DFT results

Sn₂TiSe₆ (space group R3̄)
functional: DFT (LDA)
computed bandgap: 0.00 eV

trigonal potassium hexafluorogermanate
functional: r2SCAN+D3(BJ)
remark: doubtful: it includes the strain energy of another functional's geometry
heat of formation: -3.03 eV/atom
observed: formation enthalpy -2603 kJ/mol (298 K)

ordered Hf₀.₅Zr₀.₅O₂ (space group P2₁), neutral oxygen monovacancy (site 3 of 4), 24-atom simulation cell, with respect to the elemental phases
functional: MACE-MPA-0 (machine-learned potential)
formation enthalpy: 6.09 eV

Co2ZrSi2 (space group I4/mmm), Nb substituting for Zr, 1 in 5
functional: BLYP
near-Fermi-level density of states (DOS, window half-width ≈ 0.4 eV): 0.565 states/eV per atom

zinc-blende indium arsenide, neutral arsenic interstitial, 32-site supercell
functional: DFT-PBEsol
remark: doubtful: the moment doesn't fit the electron count, so bands are partly filled on this k-mesh
total spin moment per cell: 0.852 μB
largest local spin magnetic moment μ_spin: 0.128 μB

Al₃CuNi₂ (010) (space group Cmmm), 6.1 Å slab
functional: DFT-PBE
near-Fermi-level density of states (DOS, window half-width ≈ 0.2 eV): 0.479 states/eV per atom

CuPd₂Li (110) (space group Fm3̄m), 10.6 Å slab
functional: DFT-r2SCAN
remark: doubtful: it includes the strain energy of another functional's geometry
E_surf: 1.35 J/m2

CoNi3B2 (space group Fmm2)
functional: DFT-PBEsol
near-Fermi-level density of states (DOS, window half-width ≈ 0.2 eV): 0.726 states/eV per atom
spin polarization ratio near the Fermi energy: -14.90 %
largest local spin magnetic moment μ_spin: 0.538 μB

WTaS₂Se₂ (space group P3m1), substitutional antimony on the selenium site (next to 3 Ta), 25% Sb substitution
functional: DFT-r2SCAN
near-Fermi-level density of states (DOS, window half-width ≈ 0.4 eV): 0.284 states/eV per atom

PbSe, (001) film, about 9 Å thick, with Sr for the outermost Pb
functional: DFT-PBEsol
ionisation energy: 4.13 eV

AlGaIn₂N₄ (space group P2₁), neutral nitrogen monovacancy (next to 1 Ga and 3 In), 32-site supercell
functional: DFT-PBEsol
average outward displacement of the defect's nearest neighbors: -0.100 Å
maximum atomic displacement in the host lattice: 0.195 Å

Cr₂WP₃ (space group P6̄m2), neutral phosphorus-on-chromium antisite defect, 24-site supercell
functional: DFT-PBEsol
average outward displacement of the defect's nearest neighbors: 0.051 Å
maximum atomic displacement in the host lattice: 0.112 Å

rhombohedral germanium telluride
functional: DFT-PBEsol
mean atomic volume: 26.3 Å3/atom
observed: GeTe (Fm-3m): volume 27.16 Å³/atom (diffraction)

Mo₄YN₅ (space group P4/mmm), neutral molybdenum monovacancy, 30-atom simulation cell, with respect to the elemental phases
functional: PET-OMat-S (machine-learned potential)
formation enthalpy: 0.86 eV

Ga₄Na (space group I4/mmm), neutral gallium monovacancy (4-fold site), in the gallium-rich limit, using a cell of 25 atoms
functional: DFT (LDA)
remark: doubtful: it includes the strain energy of another functional's geometry
formation enthalpy: 1.10 eV

IrO2 (space group P42/mnm), neutral O interstitial, 24-atom cell, O-rich
functional: DFT-r2SCAN
formation enthalpy: 3.68 eV